DFT results

With MACE-MPA-0 (machine-learned potential), we obtain for Mo3Fe3Ga2C2 in P-4m2, tetragonal a polycrystalline shear modulus in the Voigt-Reuss-Hill approximation of 96.11 GPa, a VRH Young's modulus of 253.0 GPa, a C11 of 404.1 GPa, a C12 of 145.2 GPa, a C13 of 146.0 GPa and a C33 of 384.4 GPa.
With DFT-PBEsol, we obtain for TaSb2VO10 in Amm2, orthorhombic ((010) plane strained biaxially by +2.25%, remaining dimensions unchanged) (remark: doubtful: the differences between the cells may be largely numerical noise or rounding) an electron effective mass m* of 0.47 m_0.
With DFT-PBE, we obtain for HfZrTi2O8 in C2/m (-2.25% uniaxial strain along [001]) a volume of 12 Å3/atom.
Calculations on CoAg3 in Pmm2, orthorhombic with WC yield a net magnetization of 0.4 Bohr magnetons per atom.
Calculations on CaPbNb2O6 in P4/mmm, tetragonal with DFT-PBEsol yield a mass density of 6.821 g/cc, a mean nearest-neighbour distance of 2.157 angstrom, a cell parameter a of 4.003 angstrom, a lattice parameter c of 8.040 angstrom and an average distance from the Nb site to its 6 nearest neighbors of 2.005 angstrom.
With DFT-r2SCAN, we obtain for trigonal tellurium a polycrystalline shear modulus in the Voigt-Reuss-Hill approximation of 11.45 GPa, a VRH Young's modulus of 27.84 GPa, a C11 of 20.76 GPa, a C12 of 5.35 GPa and a C13 of 16.80 GPa. Experimentally, it has a shear modulus of 16 GPa (trigonal), a Young's modulus of 41.16 GPa (hexagonal), a C11 of 33 GPa, a C12 of 8 GPa and a C13 of 25.7 GPa (trigonal, single crystal, 298 K).
Calculations on NiCu in Pm-3m, cubic with DFT-PBEsol yield a net magnetization of 0.1 Bohr magnetons per atom.
Calculations on ordered AlP0.75As0.25 in R3m, rhombohedral (+0.5% [11-20] uniaxial strain) with DFT-PBEsol (remark: doubtful) yield an electron effective mass m* of 0.33 m_0.
Calculations on TaWC2 in R-3m, rhombohedral (-0.8% [1-100] uniaxial strain) with DFT-PBE yield a volume of 11 Å3/atom.
With PBE0@PBE, we obtain for WMoTe4 in P-6m2 a calculated min. direct gap of 2.011 eV.
With DFT-PBE, we obtain for Li2RuAl in F-43m, cubic a ΔHf of -0.2 eV/atom.
Calculations on Sc2Ni5B4 in Pbam, orthorhombic with DFT-PBE yield a volume of 10 Å3/atom.
With DFT-PBEsol, we obtain for AlBNSb in R3m, rhombohedral a ΔHf of -0.2 eV/atom.
With PET-OMat-S (machine-learned potential), we obtain for a 2D sheet of molybdenum(IV) selenide a lowest ω_opt(Γ) (< 0 if imaginary) of 161.7 cm⁻¹.
Calculations on tetragonal PbTiO3 in P4mm (+2.4% biaxial strain in the (001) plane) with DFT-PBEsol (remark: doubtful) yield a ⟨σ∥⟩ (tension positive) of 4.723 GPa.
Calculations on MgSnO2 in P4mm, tetragonal with DFT (LDA) yield a volume of 15 Å3/atom.